RPBE predicts that Li3AsO4 [Pmn21] has a theoretical lowest direct band-gap energy E_dir of 3.980 eV.
HSE06@PBE gives antifluorite Rb2S [Fm-3m] (pressure: 3 GPa) a theoretical lowest direct band-gap energy E_dir of 3.733 eV.
PBE0@PBE gives hexagonal CsMgCl3 ((0001)-plane biaxial strain: -0.5%) a theoretical lowest direct band-gap energy E_dir of 7.236 eV. Measurements on unstrained CsMgCl3 (P63/mmc) find a band gap of 8.5 eV.
PBE0 gives ordered Ga0.5Al0.5As [P3m1] a theoretical lowest direct band-gap energy E_dir of 2.188 eV.
HSE06@PBE predicts that ordered Ga1.5Al0.5S3 [R3] has a theoretical lowest direct band-gap energy E_dir of 2.249 eV.
PBE+D3 predicts that Cd2HgZnS4 [P3m1] (under uniaxial strain of -1% in the [11-20] direction) has a theoretical lowest direct band-gap energy E_dir of 0.697 eV.
hybrid DFT (HSE06) gives Al4Se3S [P3m1] a theoretical lowest direct band-gap energy E_dir of 3.034 eV.
HSE06@PBE predicts that SiO2 [Cc] has a theoretical lowest direct band-gap energy E_dir of 7.424 eV. In the lab, SiO2 (P42/mnm) shows an optical gap of 8.75 eV (single crystal, 290 K, optical absorption threshold).